{"compound": "Mg2HfGa", "space_group": "P4/mmm", "method": "DFT-HSE06", "wavenumber of the lowest-lying optical phonon at the Brillouin zone centre (negative if imaginary) [cm-1]": 138.0}
{"compound": "cubic TiIr2Ge", "space_group": "Fm-3m, #225", "system": "keeping the FeIr2Ge lattice", "method": "DFT (LDA)", "electronic DOS in a window of about ±0.2 eV centered on the Fermi energy [states/eV per atom]": 1.626, "mean Fermi speed [10⁵ m/s]": 2.075}
{"compound": "hexagonal CsTiI3", "space_group": "P6_3/mmc, #194", "system": "(10-10) biaxial strain, ε = -1%", "method": "DFT-PBEsol", "net spin moment [Bohr magnetons per atom]": 0.28}
{"compound": "trigonal MgHg2STe2", "space_group": "P3m1, #156", "method": "DFT-PBEsol", "remark": "without LO-TO splitting", "highest Γ-point phonon frequency [cm-1]": 244}
{"compound": "rhombohedral HfNb3O8", "space_group": "R-3m, #166", "system": "(0001) biaxial strain, ε = +1%", "method": "PET-OMAD-S (machine-learned potential)", "strain energy [meV/atom]": 2.035, "mean in-plane stress (negative in compression) [GPa]": 3.111}
{"compound": "tetragonal TiRhCo2", "space_group": "P4/mmm, #123", "method": "RPA@PBEsol", "remark": "doubtful: it includes the strain energy of another functional's geometry", "formation energy from the elements [eV/atom]": -0.30}
{"compound": "hexagonal LaPdPb", "space_group": "P-6m2, #187", "method": "PET-OMAD-S (machine-learned potential)", "bulk modulus K [GPa]": 71}
{"compound": "Ta6PdSn", "space_group": "P3", "method": "r2SCAN+SOC", "remark": "doubtful: the average over energy may be far from the value at the Fermi level itself, and can even change the other way", "electronic DOS in a window of about ±0.4 eV centered on the Fermi energy [states/eV per atom]": 0.937}
{"compound": "α-quartz GeO2", "space_group": "P3121", "method": "DFT-r2SCAN", "computed band gap [eV]": 4.10, "experiment": "band gap = 6.6 eV (hexagonal, quartz type)"}
{"compound": "C10H16N2O2", "space_group": "P-1", "system": "at 1 GPa", "method": "HSE06+D3(BJ)", "computed direct band gap [eV]": 4.164}
{"compound": "trigonal Co2Pt7", "space_group": "P-31m, #162", "method": "OFR2", "formation energy from the elements [eV/atom]": -0.06}
{"compound": "tetragonal HfRhIn5", "space_group": "P4/mmm, #123", "method": "DFT-HSE06", "formation energy from the elements [eV/atom]": -0.32}
{"compound": "monoclinic Cd2Sn2SiO8", "space_group": "C2/m, #12", "method": "DFT-HSE06", "computed band gap [eV]": 2.63}
{"compound": "NbIrCoCu", "space_group": "F-43m", "method": "DFT-HSE06", "remark": "doubtful: it includes the strain energy of another functional's geometry", "formation energy from the elements [eV/atom]": -0.12}
{"compound": "tetragonal YHf4Fe5", "space_group": "P4/mmm, #123", "method": "DFT-PBEsol", "formation energy from the elements [eV/atom]": -0.27}
{"compound": "WTi2IrO8", "space_group": "Cmm2", "system": "+0.75% uniaxial strain along [001]", "method": "DFT-r2SCAN", "distance from Ti to its farthest first-shell neighbor [Å]": 2.057, "mean ε_trans [%]": -0.261}
{"compound": "rhombohedral B7N3As2Sb2", "space_group": "R3m, #160", "method": "DFT-HSE06", "computed band gap [eV]": 0.00}
{"compound": "trigonal Eu6Pt2Au", "space_group": "P-31m, #162", "method": "LDA (VWN)", "electronic DOS in a window of about ±0.2 eV centered on the Fermi energy [states/eV per atom]": 3.027, "spin polarisation near the Fermi level [%]": 84.98, "highest spin magnetic moment among all atomic sites [μ_B]": 6.728}
{"compound": "NaTaO3", "space_group": "Cmmm", "method": "AM05", "volume [A^3/atom]": 12.8, "experiment": "NaTaO3 (Pnma): volume = 12.54 Å³/atom (diffraction)"}
{"compound": "tetragonal Ge2SiN4", "space_group": "I-42d, #122", "system": "uniaxial strain ∥ [001]: +2%", "method": "PET-OMAD-S (machine-learned potential)", "volume [A^3/atom]": 10.8}
{"compound": "tetragonal NaCdPS4", "space_group": "I-4, #82", "method": "GW (G0W0 from HSE06)", "computed direct band gap [eV]": 5.339}
{"compound": "orthorhombic cupric oxide", "space_group": "Cmce, #64", "system": "under +2.25% shear between [010] and [100]", "method": "DFT (LDA)", "electronic DOS in a window of about ±0.2 eV centered on the Fermi energy [states/eV per atom]": 0.829}
{"compound": "hexagonal Mo2GaC", "space_group": "P-6m2, #187", "method": "DFT-PBEsol", "electronic DOS in a window of about ±0.2 eV centered on the Fermi energy [states/eV per atom]": 0.581, "mean Fermi speed [10⁵ m/s]": 3.751, "relative total energy (P63/mmc phase taken as zero) [meV/atom]": 67.87}
{"compound": "6R-tantalum diselenide", "system": "(0001) biaxial strain, ε = -1%", "method": "r2SCAN+rVV10", "electronic DOS in a window of about ±0.2 eV centered on the Fermi energy [states/eV per atom]": 0.593, "strain energy [meV/atom]": 2.815, "mean in-plane stress (negative in compression) [GPa]": -2.050}